crystal  symmetry  case  functional  remark  magnetization M [μB per atom]  experiment
Hf2VTiN4  Cmmm  on the lattice of Hf2ZrTiN4  PBE  doubtful  0.1  -
AlBiFe2O6  R3, No. 146  -  r²SCAN0  -  0.0  -
CsCl-type CoFe  -  -  MS2  -  2.4  saturation moment per atom 2.5 μB (0 K)
MnWSb2  P-3m1  -  LAK  -  0.4  -
K3CoF5  I4/mcm, No. 140  -  r2SCAN  -  0.3  -
Ba2MnNiO6  P4/mmm, No. 123  +1% uniaxial strain along [110]  SCAN  -  0.5  -
Co2RuO4  Imma, No. 74  -  PBE  -  0.4  -
stannite Cu2MnSnS4  I-42m  -  PBEsol  -  0.6  saturation moment per atom 0.5875 μB (in a saturating field, 1.4 K, vibrating-sample magnetometry)
MgGdIr4  F-43m, No. 216  -  PBEsol  -  1.2  -
Fe3Ni  Pm-3m, No. 221  on the lattice of Fe3Pt  PBEsol  -  2.1  -
Tl2CoFeF7  Imma, No. 74  -  PBE+U  -  0.2  -
HfVO4  Cmmm, No. 65  +1.6% uniaxial strain along [100]  PBEsol  -  0.2  -